Computed values

Compound & Space group & Case & Method & Remark & Result & lab value \\
\hline
Ti3SnO8 & P3m1 & - & rigid-ion Morse (force field) & - & volume 24.6 Å³ per atom & - \\
orthorhombic tridymite (SiO$_{2}$) & C222$_{1}$, no. 20 & (110) surface plane, 13.1 Å film & PBEsol & - & electron affinity 4.74 eV & SiO2 (amorphous): electron affinity 0.9 eV (298 K) \\
L10 MnNi & - & (110) surface plane, 6.1 Å film & PBE & - & density of states within about 0.2 eV of the Fermi level 0.750 states/eV per atom; spin polarisation near the Fermi level -27.64 %; largest spin moment on one atom 3.758 μB & - \\
ordered Sn$_{0.5}$Si$_{0.125}$Ge$_{0.375}$ & P3m1, no. 156 & point defect Mn$_{Si}$, under +3% of biaxial strain in the (0001) plane (on the ordered crystal's own axes), 1 in 4 & r2SCAN & - & density of states within about 0.4 eV of the Fermi level 0.190 states/eV per atom; spin polarisation near the Fermi level 14.56 %; net spin moment of the cell 3.878 μB; largest spin moment on one atom 3.891 μB & - \\
KCsS & F$\bar{4}$3m, no. 216 & (110) surface plane, 10.9 Å film & HSE06@PBE & - & ionization energy 3.87 eV & - \\
ordered Ga$_{0.5}$Al$_{0.5}$P$_{0.25}$As$_{0.75}$ & Amm2, no. 38 & - & GW (G₀W₀@PBE) & - & theoretical band gap 1.81 eV & - \\
SnGe5N8 & R-3m & Ga substituting for Ge (4-fold site), 20% Ga & PBE & - & lattice constant a 5.998 Å; lattice constant c 14.81 Å; mean distance from the doped site to its 4 nearest neighbours 1.972 Å; change in volume per atom 1.421 % & - \\
In2GaSe3 & Cm & sheet, 2 layers & PBE+D3(BJ) & - & electron affinity 4.45 eV & - \\
Mn$_{2}$PdNi & I4/mmm, no. 139 & - & LAK & not the ground state & magnetic moment 2.26 μB per atom & - \\
Ni$_{4}$Pt$_{2}$Fe & R$\bar{3}$m, no. 166 & - & EAM (force field) & - & elastic constant C44 52.36 GPa & - \\
Zn$_{3}$SeTe$_{2}$ & Imm2, no. 44 & - & PBEsol & - & volume 26.0 Å³ per atom & - \\
1T-PtSe$_{2}$ & - & atomically thin sheet, 1 layer & rVV10 & - & ionization energy 5.79 eV & - \\
BiSbSe2Te & R3m & sheet, 1 layer & r2SCAN+D3(BJ) & - & electron affinity 4.62 eV & - \\
beta-InSe & P63/mmc & neutral In vacancy, 32-atom cell, In-rich & r2SCAN+D3(BJ) & - & formation energy 2.97 eV & - \\
ZnSiN$_{2}$ & R3m, no. 160 & (11$\bar{2}$0) surface plane, 9.2 Å film & PBE & - & mean distance to the nearest neighbour 1.771 Å; distance between the film's outermost nuclei 8.518 Å; shortest distance between two atoms 1.644 Å & - \\
AlYSc$_{2}$Si$_{4}$O$_{14}$ & C2, no. 5 & - & WC & doubtful & hole mass (harmonic mean over directions) 2.598 m_e & - \\
NiCo$_{2}$Fe$_{3}$ & P4/mmm, no. 123 & (110) surface plane, 6.1 Å film & PBE & - & density of states within about 0.2 eV of the Fermi level 0.731 states/eV per atom; spin polarisation near the Fermi level -52.12 %; largest spin moment on one atom 2.961 μB & - \\
NbTa$_{2}$Ge$_{3}$Si$_{3}$ & C2, no. 5 & - & MACE-MPA-0 (machine-learned potential) & - & shear modulus (Hill average) 129.5 GPa; Young's modulus (Hill average) 322.5 GPa & - \\
HfZr7N8 & C2/m & - & r2SCAN & - & theoretical band gap 0.00 eV & - \\
ZrRe2 & P63/mmc & neutral N interstitial, 36-atom cell, Re-rich & r2SCAN & - & formation energy 0.31 eV & - \\
SnHfS3 & Pnma & - & LDA & - & volume 22.0 Å³ per atom & volume 23.42 Å³/atom (diffraction) \\
ordered Na$_{0.5}$Li$_{0.5}$TaO$_{3}$ & R3, no. 146 & - & revPBE & - & electron effective mass 0.89 electron masses & - \\
GaB$_{5}$As$_{6}$ & Cm, no. 8 & point defect v$_{As}^{0}$ (site 4 of 6), 36-atom cell, from the pure elements & PBE & - & formation energy 4.83 eV & - \\
BaSrTi2O6 & P4/mmm & - & MACE-MPA-0 (machine-learned potential) & - & volume 12.7 Å³ per atom & - \\
β-Si$_{3}$N$_{4}$ & - & point defect O$_{i}^{0}$, 28-atom cell, Si-rich & SevenNet-l3i5 (machine-learned potential) & - & formation energy 1.84 eV & - \\
ordered In$_{0.5}$Ga$_{0.5}$As & P3m1, no. 156 & point defect v$_{In}^{0}$ (site 3 of 3), 36-atom cell & PBEsol & doubtful: the moment doesn't fit the electron count, so bands are partly filled on this k-mesh & net spin moment of the cell 0.556 μB; largest spin moment on one atom 0.113 μB & - \\
ordered Ca$_{3}$Sn$_{0.5}$Ge$_{0.5}$O & Fm$\bar{3}$m, no. 225 & - & TPSS & - & bulk modulus 58 GPa & - \\
Ti$_{2}$ZrPb$_{3}$O$_{9}$ & Pm, no. 6 & point defect v$_{Pb}^{0}$ (6-fold site), 30-atom cell & HSEsol & - & theoretical gap between filled and empty levels 1.698 eV & - \\
zincblende GaAs & F$\bar{4}$3m, no. 216 & (110) surface plane, 4.0 Å film & PET-MAD-S 1.6+D3(BJ) (machine-learned potential) & - & surface energy 0.68 J/m² & surface energy 0.87 J/m² ((110) face, fracture energy, fracture experiments) \\
Ga2AlNP2 & P3m1 & (11-20) surface, 3.6 Å film & PBEsol & - & mean distance to the nearest neighbour 2.069 Å; distance between the film's outermost nuclei 2.546 Å; shortest distance between two atoms 1.849 Å & - \\
NiTeSe & P3m1, no. 156 & (11$\bar{2}$0) surface plane, 7.4 Å film & PBEsol & - & mean distance to the nearest neighbour 2.366 Å; distance between the film's outermost nuclei 5.831 Å; shortest distance between two atoms 2.294 Å & - \\
SnGeSeTe & Pmc21 & sheet, 1 layer & rev-vdW-DF2 & doubtful & electron affinity 3.52 eV & - \\